Calculated properties

crystal & space group & measured & method & calculated VBM–CBM gap [eV] \\
\hline
cubic CsKGe$_2$Cl$_6$ & Fm$\bar{3}$m, cubic & - & hybrid DFT (HSE06) & 1.2 \\
NiHPO4·H2O & Cc & - & r2SCAN+U+rVV10 & 4.3 \\
monoclinic Na$_2$Cr$_2$SiO$_6$ & Cm, monoclinic & - & DFT (PBE) & 2.4 \\
monoclinic IrTcF$_8$ & C2/c, monoclinic & - & DFT (r2SCAN) & 0.5 \\
cubic TiFe$_2$P & Fm$\bar{3}$m, cubic & - & DFT (r2SCAN) & 0.0 \\
orthorhombic Tl$_2$VOF$_5$ & Imm2, orthorhombic & - & hybrid DFT (HSE06) & 3.0 \\
CoCrO3 & R-3 & - & DFT (PBE) & 0.7 \\
hexagonal Li$_2$Fe$_3$Ni$_9$AlP$_6$ & P$\bar{6}$, hexagonal & - & DFT (r2SCAN) & 0.0 \\
monoclinic NiS$_2$O$_7$ & P2$_1$, monoclinic & - & DFT (PBE) & 1.7 \\
rhombohedral Ge$_2$As & R$\bar{3}$m, rhombohedral & - & rev-vdW-DF2 & 0.0 \\
CsHgSe & Cm & - & HSEsol & 2.8 \\
chalcopyrite ZnSnP$_2$ & I$\bar{4}$2d, tetragonal & band gap = 1.64 eV (chalcopyrite, photoelectrochemical measurement) & HSEsol & 1.7 \\
tetragonal MgBeSiO$_4$ & I$\bar{4}$, tetragonal & - & DFT (r2SCAN) & 5.9 \\
AlMoO4(IO3) & P3 & - & r2SCAN+D4 & 4.2 \\
monoclinic RbGe$_3$AsS$_5$ & Cc, monoclinic & - & hybrid DFT (HSE06) & 2.1 \\
monoclinic Li$_2$PdO$_3$ & C2/m, monoclinic & band gap = 2.29 eV (UV-vis diffuse reflectance) & DFT (PBE) & 1.4 \\
tetragonal CsSc$_2$F$_7$ & P4/mmm, tetragonal & - & DFT (r2SCAN) & 6.8 \\
α-Al$_2$O$_3$ & R$\bar{3}$c, rhombohedral & band gap = 8.75 eV (α, corundum) & DD-r2SCANH & 10.2 \\
monoclinic SOCl$_2$ & P2$_1$/c, monoclinic & - & hybrid DFT (HSE06) & 4.9 \\
U3N2Po2 & I4/mmm & - & DFT (PBE) & 0.0 \\
orthorhombic BiOF & Pnma, orthorhombic & BiOF (P4/nmm): band gap = 3.64 eV (optical gap) & r2SCAN+D4 & 3.9 \\
trigonal LiV$_2$Cl$_6$ & P312, trigonal & - & r2SCAN+U+rVV10 & 1.1 \\
tetragonal GaAl$_3$As$_4$ & P$\bar{4}$m2, tetragonal & Ga0.25Al0.75As (alloy, F-43m): band gap = 2.0 eV (300 K, indirect, Schottky barrier photoresponse) & hybrid DFT (HSE06) & 2.1 \\
SrB2S4 & R-3 & - & DFT (r2SCAN) & 3.3 \\